Calculated properties

- cubic ZnCuSi (F-43m, cubic): optB88-vdW computed bandgap 0.00 eV
- tetragonal BeTe (P4₂/mnm, tetragonal): GGA-PBEsol lowest zone-centre optic mode frequency (negative when imaginary) 21.41 cm⁻¹, mean high-frequency relative permittivity 7.141, orientationally averaged refractive index in the long-wavelength limit 2.672, birefringence (ne − no) -0.052; vs measured: BeTe (F-43m): refractive index 2.65 (at 589 nm); BeTe (zinc blende, F-43m): electronic permittivity 7 (298 K, infrared reflection)
- monoclinic PbSb₂O₆ (C2/m, monoclinic): PBEsol+U conduction-band effective mass 0.51 m0
- orthorhombic TiCoNiZn (F222, orthorhombic): HSE mean atomic volume 12.1 Å³ per atom
- tetragonal LaPd₃Si (P4mm, tetragonal): r²SCAN DOS near EF (about ±0.2 eV) 0.560 states/eV per atom, isotropically averaged Drude plasma energy 4.188 eV, in-plane Drude plasma frequency 3.860 eV, free-carrier plasma energy in the c direction 4.777 eV, directionally averaged resistivity–mean free path product 14.92 10⁻¹⁶ Ω m², (ρλ)_ab 16.86 10⁻¹⁶ Ω m²
- rhombohedral CuNiGe₄ (R-3m, rhombohedral): r²SCAN lowest zone-centre optic mode frequency (negative when imaginary) 60.38 cm⁻¹
- orthorhombic Ca₂Pd₂Sn (Immm, orthorhombic): HSE lowest zone-centre optic mode frequency (negative when imaginary) 77.71 cm⁻¹
- wurtzite CdTe: HSE mean atomic volume 35.4 Å³ per atom; vs measured: CdTe (F-43m): volume 34.01 Å³/atom (diffraction)
- trigonal ScZrSnC (P-3m1, trigonal): HSEsol (remark: without LO-TO splitting) maximum zone-center phonon frequency (no LO-TO splitting) 584 cm⁻¹
- NaAuH2 (R-3m): GGA-PBEsol mean atomic volume 14.0 Å³ per atom
- triclinic Ta₄SbAs₇ (P1, triclinic): PET-MAD-S 1.6 (machine-learned potential) formation energy -0.47 eV/atom
- tetragonal Y₂LuInO (P4/mmm, tetragonal), under 15 GPa: HSE mean atomic volume 18.6 Å³ per atom
- SrCa3N4H2 (P1): r²SCAN formation energy -0.70 eV/atom
- cubic Ni₂Si (Fm-3m, cubic): HSE formation energy -0.37 eV/atom; vs measured: Ni2Si (anti-PbCl2 type, low-temperature form, Pnma): formation enthalpy -132 kJ/mol (298 K)
- tetragonal ZnNbPt₂ (P4/mmm, tetragonal), lattice parameters set to MgNbPt₂ values: LDA DOS near EF (about ±0.2 eV) 0.380 states/eV per atom
- rhombohedral Li₄BaAs₂ (R-3m, rhombohedral): SevenNet-0+D3(BJ) (machine-learned potential) mean atomic volume 19.7 Å³ per atom
- tetragonal ZrRh₂Cu (P4/mmm, tetragonal): HSE bulk modulus B0 198 GPa
- orthorhombic Ga₂AsSb (Pmn2₁, orthorhombic): r²SCAN (remark: without LO-TO splitting) maximum zone-center phonon frequency (no LO-TO splitting) 257 cm⁻¹
- monoclinic Cu₅AgO₂ (Cm, monoclinic): GGA-PBEsol elastic Debye temperature θD 258.5 K
- lonsdaleite Si: GGA-PBEsol mean atomic volume 20.1 Å³ per atom; vs measured: Si (Fd-3m): volume 20.02 Å³/atom (298 K, diffraction)
- monoclinic K₄AuI₂Cl (P2/m, monoclinic): PBEsol+D3 (remark: doubtful) hole conductivity effective mass (directional harmonic mean) 1.780 m0
- AsSe5F (P1): rVV10 volumetric mass density 4.484 g/cm³, mean nearest-neighbor separation 2.260 Å, lattice parameter a 4.100 Å, unit-cell edge length b 5.073 Å, lattice parameter c 9.108 Å, mean Se NN distance 2.413 Å
- monoclinic K₂CrOCl₅ (Cm, monoclinic): PET-OMat-S (machine-learned potential) mean atomic volume 27.9 Å³ per atom
- hexagonal WC (P-6m2), +4.5% shear strain between [0001] and [11-20]: HSE (remark: without LO-TO splitting) maximum zone-center phonon frequency (no LO-TO splitting) 682 cm⁻¹
- rhombohedral CrAlGa₃ (R-3m, rhombohedral): GGA-PBEsol (remark: doubtful: the cell and its end members may not have kept one structure) energy of mixing ΔE_mix (reference states: CrGa₄ and CrAl₄, both in space group Im-3m) -8.632 meV atom⁻¹
- KTlSe3 (Cmc21): B1WC computed bandgap 1.08 eV
- rhombohedral ZnScS₂ (R-3m, rhombohedral): GGA-PBEsol bulk resistivity at room temperature 58.1 uOhm cm
- hexagonal LiICl₂ (P6₃/mmc, hexagonal): PET-OMat-S (machine-learned potential) (remark: doubtful: the cell is unstable against strain in DFT) stiffness matrix element C11 19.22 GPa, stiffness matrix element C12 10.87 GPa, stiffness matrix element C13 11.52 GPa, stiffness matrix element C33 85.15 GPa, stiffness matrix element C44 -0.04 GPa
- YZr2Pt3 (P4/mmm): rev-vdW-DF2 computed bandgap 0.00 eV
- rhombohedral VMoF₆ (R-3, rhombohedral), ε_[11-20] = +0.75%, uniaxial: HSE largest atomic spin magnetic moment 2.002 μ_B, strain-induced change in total energy 0.084 meV atom⁻¹, axial stress under uniaxial loading (tensile positive) 0.287 GPa
- tetragonal Au₄Al₃ (I4/mmm, tetragonal): GGA-PBEsol DOS near EF (about ±0.2 eV) 0.153 states/eV per atom, G_VRH 38.82 GPa, Young's modulus (Voigt–Reuss–Hill average) 106.3 GPa, stiffness matrix element C11 150.9 GPa, stiffness matrix element C12 122.8 GPa, stiffness matrix element C13 110.0 GPa
- rhombohedral Ag₂SiTeO₆ (R3, rhombohedral): DD-RSH-CAM+SOC computed bandgap 3.99 eV